1. W3MoO12 in Pmm2, No. 25, (001)-plane biaxial strain: +2.25%, cell clamped out of plane: PBE total energy per atom referenced to zero strain 20.68 meV atom⁻¹, direction-averaged in-plane stress σip (positive for tension) 10.27 GPa
2. La2YSc3O9 in P4/mmm: r²SCAN formation energy per atom -3.56 eV/atom
3. WMoSSe3 in P3m1, No. 156, under biaxial strain of -2% in the (0001) plane: CHGNet 0.3.0+D3(BJ) (machine-learned potential) total energy per atom referenced to zero strain 9.828 meV atom⁻¹, direction-averaged in-plane stress σip (positive for tension) -4.779 GPa
4. InGaO3 in P63/mmc, No. 194: PBEsol lowest q = 0 optical phonon frequency ν_opt (minus sign if imaginary) 83.62 cm^-1
5. CaLaPd4Ge4 in C2/m, No. 12: PBEsol formation energy per atom -0.81 eV/atom
6. SnReS2Se2 in Cm: rVV10 net spin moment 0.16 μ_B/atom
7. cubic perovskite BaTiO3, under biaxial strain of +0.8% in the (001) plane: r²SCAN V/N 12.9 Å3/atom [experimental value: unstrained BaTiO3 (Pm-3m): volume = 12.86 Å³/atom (diffraction)]
8. Ca2HgGa2O6 in R-3m, No. 166: PBE+D3 (remark: doubtful) reciprocal of the direction-averaged inverse hole effective mass 1.316 m0
9. In4PAs3 in Pmm2, No. 25: r²SCAN V/N 27.8 Å3/atom
10. NiO in R-3m, No. 166, +2.4% [0001] uniaxial strain, lateral dimensions fixed: PBEsol (remark: doubtful) reciprocal of the direction-averaged inverse hole effective mass 0.960 m0 [experimental value: unstrained NiO (rocksalt, Fm-3m): hole mass = 6 m_e]
11. Y2Se2Te in I-4m2, No. 119, under an applied pressure of 6 GPa: HSE06 (remark: doubtful: the step to a band edge, which was taken from another method's bands, may not hold here) calculated Eg (direct) 0.844 eV
12. rock-salt LiBr, shear strain of +1.8% between the [001] and [110] directions: HSE06@PBE calculated electronic band gap 5.96 eV [experimental value: unstrained LiBr (Fm-3m): band gap = 7.9 eV]
13. Si7C in P3m1, -0.8% uniaxial strain along [11-20]: rev-vdW-DF2 (remark: doubtful: it includes the strain energy of another functional's geometry) total energy per atom referenced to zero strain 0.480 meV atom⁻¹
14. LuAl3O6 in R3, No. 146, +0.8% [1-100] uniaxial strain: PET-MAD-S 1.6+D3(BJ) (machine-learned potential) total energy per atom referenced to zero strain 0.588 meV atom⁻¹, uniaxial stress (tension positive) 2.469 GPa
15. Mg4STe3 in P-4m2, No. 115, under biaxial strain of +0.75% in the (001) plane: HSE06@PBE calculated electronic band gap 2.88 eV
16. HfGeO4 in P-421m, No. 113: AM05 calculated Eg (direct) 2.502 eV
17. Cd2Hg2S2TeSe in Pm, +1.6% uniaxial strain along [001]: HSE06 (remark: doubtful: the step to a band edge, which was taken from another method's bands, may not hold here) calculated electronic band gap 0.00 eV
18. LuIn2Ga in P4/mmm, No. 123, +1.6% [100] uniaxial strain: PBE+D3(BJ) calculated electronic band gap 0.00 eV
19. NbW3S8 in Pmm2, No. 25: PBE+D3(BJ) longest S bond length in the first coordination shell 2.450 Å
20. CsKI2 in R-3m, No. 166, under an applied pressure of 2 GPa: PBEsol calculated electronic band gap 4.09 eV
21. SnZnS2 in Pm, No. 6: rVV10 lowest q = 0 optical phonon frequency ν_opt (minus sign if imaginary) 46.45 cm^-1
22. Ga2ScAlO6 in P1, No. 1, (100)-plane biaxial strain: +1.5%, cell clamped out of plane: PBEsol total energy per atom referenced to zero strain 5.243 meV atom⁻¹, direction-averaged in-plane stress σip (positive for tension) 5.047 GPa
23. Ta5VC6 in P-3m1: PBE density of states within about 0.4 eV of the Fermi energy 0.367 states/eV per atom
24. LaCo2B2 in I4/mmm, No. 139: r²SCAN V/N 13.2 Å3/atom